With GLLB-SC, we obtain for monoclinic N8 Si3 Zr3 (space group Pm) (remark: doubtful) an electron effective mass of 1.43 m₀.
Calculations on Ba4PdO6 (space group R-3c) with PBE (remark: doubtful) yield an electron effective mass of 2.41 m₀.
With PBE, we obtain for orthorhombic Ag3 Li1 O2 (space group Ibam) (sheared by +3.38% between the [010] and [001] axes) an electron effective mass of 1.41 m₀.
With r2SCAN, we obtain for SnGeO4 (space group P321) (at 0.5 GPa) an electron effective mass of 0.44 m₀.
Calculations on orthorhombic As5 Ga8 P3 (space group Amm2) with r2SCAN yield an electron effective mass of 0.08 m₀.
Calculations on monoclinic Li2 O2 Zn1 (space group P21/c) with vdW-DF-cx yield an electron effective mass of 0.47 m₀.
Calculations on tausonite (strontium titanate) with PBEsol yield an electron effective mass of 0.55 m₀. Measurements on it find an electron mass of 1.8 mₑ (roughly, a density-of-states mass, at light doping, below 9 K, from the electronic specific heat, on Nb-doped single crystals).
Calculations on CaTiMoO6 (space group P312) with LAK yield an electron effective mass of 2.59 m₀.
Calculations on monoclinic Bi1 S3 Sb1 (space group Cc) with PBE+D4 yield an electron effective mass of 0.40 m₀.
With PBE, we obtain for SnSiC2 (space group P3m1) an electron effective mass of 0.37 m₀.
Calculations on tetragonal Cl6 Cs2 Pb1 Sn1 (space group P4/m) with RPBE yield an electron effective mass of 0.29 m₀.
Calculations on monoclinic Br2 Cl2 Hg1 Mg1 (space group Cm) with LDA yield an electron effective mass of 0.34 m₀.
Calculations on monoclinic O4 Si1 Sn1 (space group C2) with RPBE yield an electron effective mass of 0.65 m₀.
With LDA, we obtain for tetragonal Al2 La1 Lu1 O6 (space group I-42m) an electron effective mass of 0.70 m₀.
Calculations on rhombohedral Al1 Cd1 In1 O4 (space group R3m) with PBE+D3(BJ) yield an electron effective mass of 0.22 m₀.
Calculations on ZnTiNiO4 (space group Imma) with PBE yield an electron effective mass of 1.02 m₀.
With rVV10, we obtain for monoclinic Mo1 Se7 Te1 W3 (space group Cm) (sheared by +3.38% between the [001] and [010] axes) an electron effective mass of 0.59 m₀.
With LDA, we obtain for Al3GaSb2As2 (space group Cmm2) an electron effective mass of 0.12 m₀.
With LDA, we obtain for monoclinic Ga1 N2 Sc1 (space group Cm) ((001) in-plane biaxial strain of -1.5%) an electron effective mass of 0.71 m₀.
Calculations on trigonal lanthanum scandate (space group P3m1) with TPSS yield an electron effective mass of 1.02 m₀.
Calculations on trigonal lanthanum yttrium oxide (space group P3m1) (ε_[0001] = +1%, uniaxial) with PBEsol yield an electron effective mass of 1.89 m₀.
With PBE, we obtain for orthorhombic Nb1 O5 Ta1 (space group Pmc21) (ε_[010] = +0.75%, uniaxial) (remark: doubtful) an electron effective mass of 0.75 m₀.
Calculations on tetragonal Bi1 Nb1 O6 Sr2 (space group I4/m) (at 2.5 GPa) with PBEsol yield an electron effective mass of 0.57 m₀.
Calculations on monoclinic Hf2 In2 O7 (space group C2/m) (using the In2Ge2O7 cell parameters) with PBE yield an electron effective mass of 0.43 m₀.
Calculations on orthorhombic Cd1 O4 Sn2 Zn1 (space group Imm2) (at 1.5 GPa) with r2SCAN+D3(BJ) (remark: doubtful) yield an electron effective mass of 1.84 m₀.
Calculations on tetragonal O5 Sb1 Ta1 (space group I4mm) with r2SCAN yield an electron effective mass of 1.00 m₀.
Calculations on rhombohedral C1 Mg1 Se1 Si1 (space group R3m) with LDA (remark: doubtful: the gap is so narrow that the bands may be inverted) yield an electron effective mass of 0.12 m₀.
With PW91, we obtain for c-zirconia an electron effective mass of 0.81 m₀.
Calculations on rhombohedral IGZO (space group R3m) (uniaxial ε_[11-20] = +2%, ε_⊥ = 0) with AM05 yield an electron effective mass of 0.18 m₀. Experimentally, unstrained InGaZnO4 (amorphous) has an electron mass of 0.34 m_e.
With PBEsol, we obtain for hexagonal strontium hydride chloride (space group P63/mmc) an electron effective mass of 0.61 m₀.
Calculations on trigonal S5 Se5 Sn3 Zr2 (space group P3m1) with rev-vdW-DF2 yield an electron effective mass of 0.61 m₀.
With PBE, we obtain for tetragonal cadmium fluoride (space group P42/mnm) ((001) in-plane biaxial strain of -1.2%) an electron effective mass of 0.42 m₀. Experiment gives unstrained CdF2 (Fm-3m) an electron mass of 0.4 m_e.